r²SCAN+rVV10 gives Li2MgSe4Sn [No. 82] a volume of 25.4 Å³/atom.
GGA-PBEsol predicts that GaS4Sc6 [No. 63] has a volume of 18.2 Å³/atom.
HSE predicts that AuO3Se [No. 2] has a volume of 19.3 Å³/atom.
r²SCAN gives IrO16Zn7 [No. 1] a volume of 9.8 Å³/atom.
r²SCANh gives Mg2O24S5Sn2Te [No. 1] a volume of 13.9 Å³/atom.
HSE predicts that KAlO2 (potassium aluminate) [No. 61] has a volume of 14.4 Å³/atom. When KAlO2 (Pbca) is measured, the volume is 14.35 Å³/atom (diffraction).
r²SCAN gives Y2Pt5Ge3 [Ibam] a volume of 18.2 Å³/atom.
r²SCAN+rVV10 predicts that Pb2P2Se6 (lead hexaselenohypodiphosphate) [No. 14] has a volume of 26.0 Å³/atom.
r²SCAN gives BaS4Sc2 [No. 62] a volume of 22.9 Å³/atom.
r²SCAN predicts that NbRu2Be [Fm-3m] has a volume of 13.5 Å³/atom.
HSE gives CaGeO3 (calcium metagermanate) [No. 2] a volume of 13.7 Å³/atom. When it is measured, the volume is 14.31 Å³/atom (diffraction).
r²SCAN+rVV10 predicts that Bi2Rb3Tl3 [No. 63] has a volume of 39.6 Å³/atom.